Task: estimate the r2SCAN result for Mg substituting for In (MgIn) in InSc2N3 in #164 (+3% biaxial strain in the (0001) plane (cubic {111}), 1 in 4 substituted).
Answer: computed max. energy gap near E_F 1.513 eV and computed energy separation between the highest filled and lowest empty states 0.000 eV

Q: What does revPBE+D3(BJ) give for a neutral O vacancy (VO) (4-fold site) in Al3InO6 in #146 (supercell of 40 atoms)?
A: The computed max. energy gap near E_F is 2.803 eV and the computed energy separation between the highest filled and lowest empty states is 2.803 eV.

Task: estimate the HSE06 result for a neutral Si vacancy (site 1 of 2) in MgZnSi2N4 in Pc (32-atom cell).
Answer: computed max. energy gap near E_F 2.313 eV, computed energy separation between the highest filled and lowest empty states 0.983 eV, net magnetic moment of the simulation cell (spin only) 4 Bohr magnetons and maximum spin magnetic moment on a single atom 0.561 Bohr magnetons

Task: estimate the PBE result for rubidium on the potassium site in hexagonal KCaCO₃F in P6̄m2 (1 in 4).
Answer: computed max. energy gap near E_F 4.368 eV and computed energy separation between the highest filled and lowest empty states 4.368 eV

Q: What does r²SCAN+rVV10 give for neutral interstitial H (H_i) in MoWS2Te2 in #187 (supercell of 24 atoms)?
A: The computed max. energy gap near E_F is 0.308 eV and the computed energy separation between the highest filled and lowest empty states is 0.000 eV.

Q: What does HSE06@PBE give for a neutral O vacancy (VO) (site 1 of 4) in CaSrC2O6 in #26 (supercell of 40 atoms)?
A: The computed max. energy gap near E_F is 4.738 eV and the computed energy separation between the highest filled and lowest empty states is 4.738 eV.

Q: What does PBE+D3(BJ) give for Sn2GeSiO8 in I-4?
A: The computed max. energy gap near E_F is 1.674 eV and the computed energy separation between the highest filled and lowest empty states is 1.674 eV.

Q: What does PBEsol give for a neutral Cd-on-Te antisite defect (CdTe) (next to 4 Cd) in MnCd4Te5 in #82 (supercell of 30 atoms) (remark: doubtful: the moment doesn't fit the electron count, so bands are partly filled on this k-mesh)?
A: The computed max. energy gap near E_F is 0.351 eV and the computed energy separation between the highest filled and lowest empty states is 0.000 eV.
Experiment gives undoped Cd0.8Mn0.2Te (alloy, F-43m) a band gap of 1.9 eV (0 K, band-edge photoluminescence).

Task: estimate the PBEsol result for vanadium substituting for Mo in Mo2K3O7I in #194 (1/4 substitution).
Answer: computed max. energy gap near E_F 2.964 eV and computed energy separation between the highest filled and lowest empty states 0.000 eV

Task: estimate the LDA result for a neutral B vacancy (VB) in w-BN (48-atom simulation cell, +2.4% equibiaxial strain parallel to (0001)).
Answer: computed max. energy gap near E_F 4.548 eV and computed energy separation between the highest filled and lowest empty states 0.354 eV
Experiment gives undoped BN (h-BN, P63/mmc) a band gap of 5.97 eV (approximate).

Q: What does PBE give for a neutral Al-on-Ga antisite defect (AlGa) (site 3 of 3) in AlGa3O6 in #146 (supercell of 40 atoms)?
A: The computed max. energy gap near E_F is 3.077 eV and the computed energy separation between the highest filled and lowest empty states is 3.077 eV.
In the lab, Al0.5Ga1.5O3 (alloy, monoclinic beta, C2/m) shows a band gap of 5.15 eV (film, XPS energy loss onset).

Q: What does r²SCAN0 give for Sn3TiS8 in #166?
A: The computed max. energy gap near E_F is 2.197 eV and the computed energy separation between the highest filled and lowest empty states is 2.197 eV.

Q: What does PBEsol give for KRbH2 in P4/mmm?
A: The computed max. energy gap near E_F is 2.627 eV and the computed energy separation between the highest filled and lowest empty states is 2.627 eV.

Task: estimate the LDA result for P substituting for As (P_As) in VAsO5 in #31 (1/4 substitution).
Answer: computed max. energy gap near E_F 1.447 eV and computed energy separation between the highest filled and lowest empty states 1.447 eV

Task: estimate the PBE result for TiSiC2 in P63mc.
Answer: computed max. energy gap near E_F 1.021 eV and computed energy separation between the highest filled and lowest empty states 1.021 eV

Task: estimate the HSE06+D3(BJ) result for Y substituting for La (YLa) in LaRbS2 in #166 (1/7 substitution).
Answer: computed max. energy gap near E_F 3.571 eV and computed energy separation between the highest filled and lowest empty states 3.571 eV
When LaRbS2 (R-3m) is measured, the band gap is 3.84 eV (doped, band edge in photoluminescence excitation).

Task: estimate the HSE06@PBE result for a neutral O vacancy (next to 1 Si) in Zn4SnSiO8 in I-4 (28-atom cell).
Answer: computed max. energy gap near E_F 2.959 eV and computed energy separation between the highest filled and lowest empty states 2.959 eV

Q: What does PBE0 give for AlGa4YN6 in #156?
A: The computed max. energy gap near E_F is 3.542 eV and the computed energy separation between the highest filled and lowest empty states is 3.542 eV.

Task: estimate the revPBE+D3(BJ) result for Cd substituting for Al (CdAl) in B3 AlP (1/16 substitution).
Answer: computed max. energy gap near E_F 1.518 eV and computed energy separation between the highest filled and lowest empty states 0.000 eV
When undoped AlP (F-43m) is measured, the band gap is 2.45 eV (300 K, indirect absorption edge).

Task: estimate the HSE06@PBE result for S substituting for Se (SSe) (site 3 of 3) in Ga3InTeSe3 in #156 (1/12 substitution).
Answer: computed max. energy gap near E_F 0.749 eV and computed energy separation between the highest filled and lowest empty states 0.749 eV

Task: estimate the PBE result for Al2Ga3P5 in #8.
Answer: computed max. energy gap near E_F 1.526 eV and computed energy separation between the highest filled and lowest empty states 1.526 eV

Q: What does PBEsol give for N substituting for O (NO) (site 2 of 3) in thortveitite-type In2Si2O7 (with 7.14% nitrogen)?
A: The computed max. energy gap near E_F is 1.272 eV and the computed energy separation between the highest filled and lowest empty states is 0.522 eV.

Q: What does PBEsol give for neutral interstitial O (O_i) in Ga6P5As in #156 (supercell of 36 atoms)?
A: The computed max. energy gap near E_F is 0.781 eV and the computed energy separation between the highest filled and lowest empty states is 0.781 eV.

Q: What does optB88-vdW give for Zn substituting for Ga (ZnGa) in wurtzite GaP (1/18 substitution)?
A: The computed max. energy gap near E_F is 1.402 eV and the computed energy separation between the highest filled and lowest empty states is 0.000 eV.
Experimentally, GaP (P63mc) has a band gap of 2.19 eV (nanostructure, film, 10 K, photoluminescence excitation).